DFT results

BaPbCl4 (barium lead chloride) in P4/mmm, no. 123, (101) surface, 12.2 Å slab by DFT (PBEsol) → calculated energy band gap 3.15 eV
Ta2Nb10Sn3As in Pmmm, Ga substituting for Sn (next to 12 Nb), 1 in 6 by DFT (PBEsol) → substitutional energy 0.18 eV
Ca-Mg-Y compound CaMg6Y2 in P-31m, no. 162, neutral Mg interstitial, 54-atom supercell, referenced to the pure elements by r2SCAN meta-GGA → energy of formation 0.38 eV
V5As3 (vanadium arsenide) in C2/c, no. 15, substitutional Si impurity at the As site (next to 2 As and 8 V), sublattice concentration 1/12 by r2SCAN meta-GGA → substitutional energy -1.09 eV
Mg-Pd-Ga compound MgPdGa, (10-10)-oriented film, ~8 Å thick, indexed on the ordered crystal's axes, outermost Ga replaced by Al by r2SCAN meta-GGA → calculated energy band gap 0.00 eV
Ag-Zn compound AgZn4 in Immm, no. 71, (001) surface, 20.4 Å slab by DFT (PBEsol) → work function φ 4.17 eV
Ta4MoS10 (tantalum molybdenum sulfide) in R3m, no. 160, substitutional vanadium impurity at the Ta site (site 4 of 4), 8.33% V doping by PBEsol+DMFT → largest screened d-shell local moment in the paramagnetic phase 1.226 μ_B, highest instantaneous on-site magnetic moment of the d electrons 2.071 μ_B
Mg8SbAs3N2 in Amm2, no. 38 by PET-OMAD-S (machine-learned potential) → cell volume per atom 17.5 Å^3/atom
Sc2S3 (scandium sulfide) in Fddd, no. 70, (010) surface, 10.3 Å slab by PET-MAD-S 1.6 (machine-learned potential) → surface energy γ 0.56 J/m2
Hf4VN4 (hafnium vanadium nitride) in I4/m, no. 87, (110) surface, 19.5 Å slab by HSE06 hybrid DFT → density of electronic states g(E) within roughly 0.2 eV on either side of the Fermi level 0.261 states/eV per atom
KHO in P2_1/c, no. 14, (010) surface, 5.9 Å slab by HSEsol → ionization energy 4.90 eV
Ti2Co3Si (titanium cobalt silicide) in P6_3/mmc, no. 194, substitutional Mn impurity at the Ti site, sublattice concentration 1/12 by r2SCAN+rVV10 (remark: doubtful: it includes the strain energy of another functional's geometry) → substitutional energy 0.67 eV
PrRh2Si2 (praseodymium rhodium silicide) in I4/mmm, no. 139 by HSE06 hybrid DFT → calculated energy band gap 0.00 eV; vs lab value: band gap 0 eV (ThCr2Si2-type body-centred tetragonal, metallic, no gap)
famatinite-type Cu3AsSe4, substitutional Fe impurity at the As site, sublattice concentration 1/4 by PBEsol+DMFT → largest screened d-shell local moment in the paramagnetic phase 2.960 μ_B, highest instantaneous on-site magnetic moment of the d electrons 3.122 μ_B
Hf2AlC MAX phase, (10-10) surface, 11.2 Å slab by r2SCAN meta-GGA → surface energy γ 2.58 J/m2
ordered Sr0.5Ca0.5I2 in P2/m, no. 10, nanosheet, number of layers: 1 by HSE06+D3 → ionization energy 7.51 eV
Sr-Mg-Pt-Ga compound SrMgPtGa2 in Imm2, no. 44, (100) surface, 4.4 Å slab by rev-vdW-DF2 → work function φ 2.92 eV
Ta-Nb-In compound TaNb6In in Pm-3, no. 200, neutral Nb-on-Ta antisite, 32-atom supercell, referenced to the pure elements by DFT (PBEsol) → energy of formation 0.15 eV
Ta-Mo compound Ta2Mo3 in P4/mmm, no. 123 by EAM (force field) → elastic stiffness constant C44 102.0 GPa, isotropic Poisson ratio (VRH) 0.317, longitudinal wave velocity of the polycrystalline aggregate 5.187 km/s, transverse acoustic velocity vT in polycrystalline form 2.683 km/s, Debye temperature from elastic constants 351.4 K
Nb2CSSe, neutral S vacancy in a sheet, 35 atoms/cell by MVS (remark: doubtful) → work function φ 5.45 eV
Zr2Si (zirconium silicide) in I4/mcm, no. 140, substitutional Sn impurity at the Zr site, sublattice concentration 1/16 by WC → density of electronic states g(E) within roughly 0.4 eV on either side of the Fermi level 0.598 states/eV per atom
Fe-Pd-Al compound Fe2Pd8Al in C2/m, no. 12 by EAM (force field) → G_VRH 48.80 GPa, isotropic Young's modulus in the Voigt–Reuss–Hill (VRH) scheme 133.9 GPa, isotropic Poisson ratio (VRH) 0.372, longitudinal wave velocity of the polycrystalline aggregate 4.797 km/s, transverse acoustic velocity vT in polycrystalline form 2.164 km/s, Debye temperature from elastic constants 299.0 K
YScZn6 in P4/mmm by DFT-LDA → density of electronic states g(E) within roughly 0.4 eV on either side of the Fermi level 0.308 states/eV per atom
CsKAgSb (cesium potassium silver antimonide) in Ama2, no. 40, (110) surface, 12.8 Å slab by HISS (remark: doubtful: it includes the strain energy of another functional's geometry) → surface energy γ 0.51 J/m2
Mg2Ni3B (magnesium nickel boride) in R-3m, no. 166 by DFT (PBEsol) → density of electronic states g(E) within roughly 0.4 eV on either side of the Fermi level 0.476 states/eV per atom
Zr-Ru-Sn compound Zr6RuSn2 in P-62m, no. 189, neutral Zr-on-Sn antisite, 27 atoms/cell by r2SCAN meta-GGA → average outward relaxation of the first-neighbor shell around the defect 0.051 angstrom, maximum host-atom displacement Δr_max 0.144 angstrom
Zr-Ti-Fe compound ZrTi2Fe3 in P4/mmm, no. 123, (110) surface, 6.3 Å slab by r2SCAN meta-GGA (remark: doubtful) → density of electronic states g(E) within roughly 0.2 eV on either side of the Fermi level 0.868 states/eV per atom, spin polarization around the Fermi energy -34.08 %, highest spin moment of any atom 2.475 μ_B
Sn2GeSi2C in Cm by DFT-LDA (remark: doubtful: it includes the strain energy of another functional's geometry) → energy relative to the composition-weighted average of Ge3Si2C and Sn3Si2C in their Cm forms 86.33 meV/atom
Cd2Al8As7PS2 in Pm by r2SCAN meta-GGA → D_calc 3.828 g/cm³, average nearest-neighbor distance 2.416 angstrom, cell parameter a 6.946 angstrom, b 4.013 angstrom, c-axis length 16.66 angstrom, angle between the a and c axes of the conventional cell 97.96 degrees
GaSb (gallium antimonide), (100)-oriented film, ca. 14 Å thick, outermost antimony exchanged for bismuth by rSCAN → work function φ 4.28 eV
Sr-Ca-La-Ir compound SrCa2LaIr in P2/m, no. 10 by BEEF-vdW → density of electronic states g(E) within roughly 0.4 eV on either side of the Fermi level 0.759 states/eV per atom
Y6Co3PdAu2C3 in C2/m by DFT (PBEsol) → cell volume per atom 17.4 Å^3/atom